{"formula": "AsB2N", "sg": "P-4m2", "case": "+1% biaxial strain parallel to (001)", "xc": "GFN1-xTB (tight binding)", "volume [Å³/atom]": 10}
{"formula": "cubic AsB", "case": "+1.6% biaxial strain parallel to (111)", "xc": "MS2", "volume [Å³/atom]": 14, "expt.": "unstrained AsB (F-43m): volume 13.63 Å³/atom (diffraction)"}
{"formula": "HfZrV2N4", "sg": "P4/mmm", "xc": "DFT-PBEsol", "volume [Å³/atom]": 10}
{"formula": "L12 TiPd3", "sg": "Pm-3m", "xc": "DFT-r2SCAN", "volume [Å³/atom]": 15, "expt.": "volume 13.94 Å³/atom (diffraction)"}
{"formula": "zinc-blende InP", "sg": "F-43m", "case": "uniaxially strained by +1% along [111]", "xc": "GFN1-xTB (tight binding)", "volume [Å³/atom]": 27, "expt.": "unstrained InP (F-43m): volume 25.03 Å³/atom (diffraction)"}
{"formula": "tetragonal BaO2", "sg": "I4/mmm", "case": "-1.2% biaxial strain in the (001) plane", "xc": "DFT-PBEsol", "volume [Å³/atom]": 16, "expt.": "unstrained BaO2 (I4/mmm): volume 16.33 Å³/atom (diffraction)"}
{"formula": "As2BGa", "sg": "R3m", "xc": "AM05", "volume [Å³/atom]": 18}
{"formula": "rock-salt BaTe", "sg": "Fm-3m", "case": "-1% biaxial strain parallel to (001)", "xc": "DFT-PBEsol", "volume [Å³/atom]": 41, "expt.": "unstrained BaTe (Fm-3m): volume 42.62 Å³/atom (diffraction)"}
{"formula": "CoRuSi2", "sg": "P4/mmm", "xc": "DFT-PBE", "volume [Å³/atom]": 12}
{"formula": "Li8O6Pt", "sg": "R-3", "xc": "DFT (LDA)", "volume [Å³/atom]": 8}
{"formula": "NaAg2", "sg": "Fd-3m", "case": "+1.5% biaxial strain in the (001) plane", "xc": "DFT-PBEsol", "volume [Å³/atom]": 20, "expt.": "unstrained NaAg2 (Fd-3m): volume 20.72 Å³/atom (diffraction)"}
{"formula": "calcite CCaO3", "sg": "R-3c", "xc": "PET-OMAD-S (machine-learned potential)", "volume [Å³/atom]": 12, "expt.": "volume 12.27 Å³/atom (diffraction)"}